DFT results

r2SCAN predicts that Cs4NaSnWO3F9 in Pm has a formation energy per atom of -2.86 eV atom⁻¹. HSE06 gives MgGa2GeP4 in Pc, no. 7 a calculated smallest direct gap of 1.75 eV and a calculated band gap including spin-orbit coupling of 1.70 eV. r2SCAN+rVV10 gives K2Si7As6 in C2/m a formation energy per atom of -0.27 eV atom⁻¹. DD-r2SCANH with spin-orbit coupling predicts that CsK2TlNbO3F3 in I4mm has a difference between the lowest direct and fundamental band gaps (E_dir − Eg) in DD-r2SCANH of 0.99 eV. r2SCAN+rVV10 gives Mg3Sc6Hf2Te16 in P-3m1 a bulk elastic modulus of 34 GPa. r2SCAN gives Ru3OsP4 in Pm, no. 6 an elastic shear modulus of 100 GPa and a Young's modulus of 259 GPa. In the lab, RhBi2 (P21/c) shows a volume of 24.14 Å³/atom (diffraction). r2SCAN+rVV10 predicts that triclinic RhBi2 has a V/N of 25.4 Å³/atom. r2SCAN predicts that Zn3CoSe4 in Pmc21, no. 26 has an elastic shear modulus of 28 GPa and a Young's modulus of 75 GPa. r2SCAN predicts that Zr2BS MAX phase has an elastic shear modulus of 108 GPa and a Young's modulus of 260 GPa. r2SCAN+U+rVV10 predicts that RbCu3O4 in P4/mmm, no. 123 has a largest local moment of 0.62 Bohr magnetons, a magnetization of 0.00 T and a lowest energy among non-FM spin configurations, referenced to FM of -191 meV per magnetic atom. r2SCAN predicts that MnCu2P2 in P-3m1 (elements: metals) has a minimum swap energy ΔE_swap over pairs of unlike atoms of 0.92 eV. r2SCAN+rVV10 predicts that Na7AgSi8O8N8 in P1, no. 1 has a magnetic moment of 0.00 μB per atom.